Computed values

- InGe2TaO6 (space group Fm-3m): LDA volume 12.9 Å³/atom
- Co6 Nb1 Ta1 (space group P-6m2): PBEsol volume 11.6 Å³/atom
- C1 N3 Nb3 Zr1 (space group Pm), (001) biaxial strain, ε = +2.4%: PBEsol volume 11.2 Å³/atom
- Ag6 Tl1 Zn1 (space group P4/mmm): PET-OMAD-S (machine-learned potential) volume 17.1 Å³/atom
- Ag1 Mg1 Zn2 (space group Fm-3m): PBE volume 16.4 Å³/atom
- Fe2CoPt2Ir3 (space group Pmm2), -3% biaxial strain in the (010) plane: CHGNet 0.3.0 (machine-learned potential) volume 13.3 Å³/atom
- O2 Sn1 Zn1 (space group P4mm): LDA volume 15.8 Å³/atom
- O4 Ti1 V1 (space group P21/m): MACE-MPA-0 (machine-learned potential) volume 17.0 Å³/atom
- Bi1 Fe1 Te2 Zr2 (space group P-4m2): PBEsol volume 22.2 Å³/atom
- Mo1 N2 W1 (space group Cm): PBEsol volume 9.9 Å³/atom
- Ga3AlP3As (space group Cm), +3% biaxial strain in the (010) plane: PBE volume 22.8 Å³/atom
- Cs2 F6 Na1 Sc1 (space group Fm-3m): LDA volume 15.8 Å³/atom
- Cd4HgS5 (space group P3m1), +1.6% uniaxial strain along [0001]: Stillinger-Weber (force field) volume 25.1 Å³/atom
- Co2 Ge1 Si1 (space group Pmn21): MACE-MPA-0 (machine-learned potential) volume 12.4 Å³/atom
- AlPO4 (aluminium phosphate) (space group I-4), (001) biaxial strain, ε = -1%: PET-MAD-S 1.6 (machine-learned potential) volume 15.2 Å³/atom; vs experiment: unstrained AlPO4 (I-4): volume 12.94 Å³/atom (diffraction)
- t-zirconium dioxide: r²SCAN volume 11.3 Å³/atom; vs experiment: volume 11.13 Å³/atom (diffraction)